{"compound": "Zr2O3(TeO3)", "space_group": "P21", "method": "DD-r²SCANH with spin-orbit coupling", "calculated Eg [eV]": 5.10}
{"compound": "B2 LuIr", "method": "DFT-r2SCAN", "atomic volume [Å^3/atom]": 18.6, "experiment": "volume = 18.50 Å³/atom (diffraction)"}